* tetragonal LaMnP2Ru in I-4m2: MACE-MPA-0 (machine-learned potential) (remark: doubtful: it relaxed to a cell whose proportions differ from the given one's by over 8%) formation energy per atom -0.99 eV/atom
* trigonal AsIn4P2Sb in P3m1, Ge atom occupying an In lattice site (Ge_{In}) (next to 3 P and 1 Sb), sublattice concentration 1/16: HSE06 computed energy gap between occupied and unoccupied states 0.000 eV
* tetragonal CuHfP2 in P4/nmm, Co atom occupying a Cu lattice site (Co_{Cu}), sublattice concentration 1/8: PET-OMat-S (machine-learned potential) substitution energy E_sub -0.42 eV
* orthorhombic Al2Ru in Fddd, Fe atom occupying an Al lattice site (Fe_{Al}), sublattice concentration 1/32: PET-OMat-S (machine-learned potential) substitution energy E_sub 1.58 eV
* monoclinic RuTaTi4 in C2/m: PBEsol computed bandgap energy 0.00 eV
* pseudowollastonite-type O3SiSr, Lu atom occupying a Sr lattice site (Lu_{Sr}) (site 2 of 2), sublattice concentration 1/6: r2SCAN substitution energy E_sub 2.32 eV
* monoclinic InSb5Te9 in Cm, freestanding sheet, number of layers: 1: HSE06+D3 (remark: doubtful) conduction band minimum below the vacuum level 4.44 eV
* monoclinic TaTe2 in Cm: OFR2 computed bandgap energy 0.00 eV [measured: TaTe2 (C2/m): band gap = 0 eV (metallic, no gap)]
* orthorhombic Ge2SeTe in Pmc21: rev-vdW-DF2 (remark: without LO-TO splitting) maximum zone-center phonon frequency (no LO-TO splitting) 205 cm⁻¹
* BaMg2Si2 in I4/mmm, (100) surface, 6.9 Å film: MVS density of states within about 0.2 eV of the Fermi energy 0.465 states/eV per atom
* Sc5PtNi4 in P4/mmm: r2SCAN lattice constant a 3.190 Å, c-axis lattice parameter 15.76 Å, density 6.777 g cm⁻³, mean nearest-neighbour (NN) spacing 2.745 Å, shortest interatomic distance d_min 2.734 Å
* Sr2AgCu3P4 in C222, Au substituting for Cu (5-fold site), 1 in 9: r2SCAN density of states within about 0.4 eV of the Fermi energy 0.333 states/eV per atom
* triclinic I2O15S4 in P1: HSE06+D3(BJ) computed widest DOS gap near the Fermi level EF 3.912 eV, computed energy gap between occupied and unoccupied states 3.912 eV
* orthorhombic Ga2O4V in Imma, Mo atom occupying a vanadium lattice site (Mo_{V}), sublattice concentration 1/4: HSE06 density of states within about 0.4 eV of the Fermi energy 0.052 states/eV per atom, net magnetic moment of the simulation cell (spin only) 0.026 Bohr magnetons, max. atomic spin moment ms 2.345 Bohr magnetons
* Zr2TiV3N8 in Cm: r²SCAN+D3(BJ) volume 9.8 Å³/atom
* orthorhombic MoS2Te6W3 in Pmm2, neutral S-on-Mo antisite defect (S_{Mo}), supercell size: 48 atoms, reference: pure elements: r²SCAN+rVV10 E_f 4.20 eV
* CrVO4-type O4PV, neutral vacancy on the vanadium sublattice (v_{V}), 36-site supercell: HSEsol (remark: not the ground state) computed energy gap between occupied and unoccupied states 1.972 eV, net magnetic moment of the simulation cell (spin only) 7 Bohr magnetons, max. atomic spin moment ms 1.649 Bohr magnetons
* monoclinic Fe5Ni7 (100) in C2/m, 15.8 Å thick film: WC (remark: doubtful: it includes the strain energy of another functional's geometry) surface energy σ 2.90 J/m^2
* rhombohedral As2Ga5In3P6 in R3m, neutral vacancy on the In sublattice (V_{In}) (site 2 of 3), supercell size: 48 atoms, reference: pure elements: LDA (remark: doubtful: it includes the strain energy of another functional's geometry) E_f 3.71 eV
* Sr2CuSi in R3m: r2SCAN volume 31.5 Å³/atom
* trigonal Hf3S5Te in P31m: mBEEF computed bandgap energy 1.14 eV
* hexagonal AuGaZr (11-20) in P63mc, 6.5 Å thick film: HSE06 work function φ 4.57 eV
* Ca2CdBi2 in Cmc21, (100) surface, 7.1 Å film: r2SCAN valence band maximum below the vacuum level 4.17 eV
* pyrochlore Mn2O7Sb2, neutral vacancy on the Mn sublattice (V_{Mn}), 44-site supercell: PBEsol (remark: not the ground state) average outward relaxation of the first-neighbor shell around the defect 0.544 Å, maximum host-atom displacement 0.557 Å